DFT results

hexagonal PtNi₆Sn in P6̄m2, neutral point defect V_Ni (site 1 of 2), 24-atom supercell, referenced to the pure elements
functional: GGA-PBEsol
formation energy: 1.14 eV

HfSnO₄, (001) thin film, thickness ≈ 10 Å, indices referred to the ordered cell
functional: HSEsol
calculated Eg: 3.92 eV

monoclinic Au₅Ag₂ in C2/c, (110) surface plane, 9.3 Å thick film
functional: HISS
calculated Eg: 0.00 eV

Mg3Sc4Hf in P4/mmm, neutral Sc vacancy (next to 8 Mg and 4 Sc), 32-atom cell, from the pure elements
functional: PET-OMAD-S (machine-learned potential)
formation energy: 1.41 eV

orthorhombic Nb₆WIr in Amm2, vanadium atom occupying a niobium lattice site (site 1 of 4), on 1 of 24 sublattice sites
functional: r²SCAN
lattice constant a: 4.561 angstrom
unit cell dimension b: 6.475 angstrom
c lattice constant: 9.180 angstrom
average distance from the dopant site to its 8 nearest neighbors: 2.780 angstrom
atomic volume change ΔΩ/Ω0: -0.727 %

AlH3 in Cmcm, neutral H vacancy (site 4 of 4), 72-atom cell
functional: HSE
calculated max. energy gap near EF: 1.774 eV
calculated occupied-unoccupied gap: 1.601 eV
cell spin magnetic moment: 1 μ_B
maximum atom-resolved spin moment: 0.035 μ_B
experiment: undoped AlH3 (R-3c): optical gap = 3.72 eV (powder, UV-vis diffuse reflectance absorption edge)

cubic Mg₃SiTe in Pm3̄m
functional: r²SCAN
lattice constant a: 5.018 angstrom
mass per unit volume: 3.004 g/cc
average distance from each atom to its closest neighbor: 2.717 angstrom
mean Si–neighbor distance (6 nearest neighbors): 2.509 angstrom

orthorhombic Co₃Ga₂Ge in Cmmm, neutral point defect V_Co (next to 6 Co, 4 Ga and 4 Ge), 24-atom supercell, referenced to the pure elements
functional: GGA-PBEsol
formation energy: 0.30 eV

La4Ti3O12 in R-3, Mn substituting for Ti (site 2 of 2), 1 in 6
functional: GGA-PBEsol
substitution energy: 4.30 eV

tetragonal Cu₂CrS₄ in P4̄2m
functional: rVV10
elastic stiffness constant C33: 36.58 GPa
elastic stiffness constant C44: 6.57 GPa
VRH Poisson's ratio: 0.287

K2CdSn in Cmcm, Sb substituting for Cd, 1 in 8
functional: r²SCAN
lattice constant a: 10.83 angstrom
unit cell dimension b: 8.565 angstrom
c lattice constant: 6.496 angstrom
average distance from the dopant site to its 2 nearest neighbors: 3.048 angstrom
atomic volume change ΔΩ/Ω0: -0.612 %

trirutile WV₂O₆, point defect N_O (site 2 of 2), with 4.17% nitrogen
functional: GGA-PBEsol
electronic DOS in a window of about ±0.4 eV centered on the Fermi energy: 0.542 states/eV per atom
electron spin polarization in an energy window around EF: 52.73 %
cell spin magnetic moment: 14.14 μ_B
maximum atom-resolved spin moment: 1.303 μ_B

PtAg3 in C2/m, (010) surface, 4.2 Å film
functional: GGA-PBEsol
surface energy: 1.48 J m⁻²

rhombohedral InSbSeTe₂ in R3̄m
functional: SevenNet-l3i5+D3(BJ) (machine-learned potential)
VRH shear modulus G: 13.26 GPa
modulus of elasticity (Hill average): 35.78 GPa
elastic stiffness constant C11: 60.06 GPa
elastic stiffness constant C12: 35.13 GPa
elastic stiffness constant C13: 30.87 GPa
elastic stiffness constant C33: 46.41 GPa

hexagonal Hf₃Ir₃GaGe₂ in P6̄2m, (101̄0) surface plane, 22.5 Å thick film
functional: GGA-PBEsol
WF: 4.14 eV

Ga2PAs in P21/m
functional: GGA-PBEsol
harmonic mean of the directional hole effective masses: 0.163 mₑ

hexagonal Mo₂AlN in P6₃/mmc, neutral point defect Al_Mo, 32-atom supercell, referenced to the pure elements
functional: GGA-PBEsol
formation energy: -0.53 eV

monoclinic K₂YScTe₄ in P2/m, neutral point defect V_K (site 2 of 2), supercell of 32 atoms
functional: r²SCAN
calculated max. energy gap near EF: 1.374 eV
calculated occupied-unoccupied gap: 0.000 eV

tetragonal Hf₂IrCo₂ in P4/mbm, (101) surface plane, 9.1 Å thick film
functional: optB86b-vdW
remark: doubtful: it includes the strain energy of another functional's geometry
surface energy: 2.45 J m⁻²

orthorhombic CoRh₂Se₂S₂ in Imma
functional: HSE
remark: doubtful: it includes the strain energy of another functional's geometry
formation energy referenced to the Fd3̄m phases of CoRh₂S₄ and CoRh₂Se₄: 6.775 meV per atom

trigonal Hf₂ZrC₂N in P3m1, point defect B_C (next to 6 Hf), with 5.56% boron
functional: HSE
electronic DOS in a window of about ±0.4 eV centered on the Fermi energy: 0.127 states/eV per atom

tetragonal HfZrGe₂As₂ in P4mm, neutral point defect V_As (9-fold site), supercell of 24 atoms
functional: GGA-PBEsol
electronic DOS in a window of about ±0.4 eV centered on the Fermi energy: 0.390 states/eV per atom

tetragonal MnPdGa₂ in P4/mmm, (110) surface plane, 5.9 Å thick film
functional: r²SCAN
magnetization M: 0.88 μB/atom

Hf2Ga5 in P4/mbm
functional: GGA-PBEsol
lattice constant a: 9.302 angstrom
c lattice constant: 2.910 angstrom
mass per unit volume: 9.308 g/cc
average distance from each atom to its closest neighbor: 2.787 angstrom
minimum interatomic distance: 2.783 angstrom

orthorhombic TiAl₅ in Cmmm, (100) surface plane, 7.9 Å thick film
functional: DFT-LDA
electronic DOS in a window of about ±0.2 eV centered on the Fermi energy: 0.693 states/eV per atom

cubic MnAl in Pm3̄m, point defect As_Mn, on 1 of 16 sublattice sites
functional: r²SCAN
electronic DOS in a window of about ±0.4 eV centered on the Fermi energy: 0.531 states/eV per atom
electron spin polarization in an energy window around EF: -42.19 %
cell spin magnetic moment: 47.26 μ_B
maximum atom-resolved spin moment: 3.466 μ_B

monoclinic Ba₂SnBi₂ in Cc, point defect Sr_Ba (7-fold site), on 1 of 12 sublattice sites
functional: GGA-PBEsol
substitution energy: 0.23 eV

tetragonal NbAsO₅ in P4/n, point defect Zr_Nb, on 1 of 4 sublattice sites
functional: HSE
calculated max. energy gap near EF: 3.123 eV
calculated occupied-unoccupied gap: 1.808 eV
cell spin magnetic moment: 1 μ_B
maximum atom-resolved spin moment: 0.705 μ_B

tetragonal PuIn in P4/mmm, (110) surface plane, 8.8 Å thick film
functional: HSE
magnetization M: 2.88 μB/atom

Mg2Pd3Si in R-3m, Al substituting for Si, 1 in 4
functional: r²SCAN
lattice constant a: 5.436 angstrom
c lattice constant: 11.31 angstrom
average distance from the dopant site to its 6 nearest neighbors: 2.495 angstrom
atomic volume change ΔΩ/Ω0: 0.783 %

trigonal Ti₃TaC₂As₂ in P3m1, point defect N_C (next to 6 Ti), on 1 of 8 sublattice sites
functional: DFT-LDA
electronic DOS in a window of about ±0.4 eV centered on the Fermi energy: 0.451 states/eV per atom

Y4ZnAl in P4/mmm, (110) surface, 9.9 Å film
functional: GGA-PBEsol
surface energy: 1.08 J m⁻²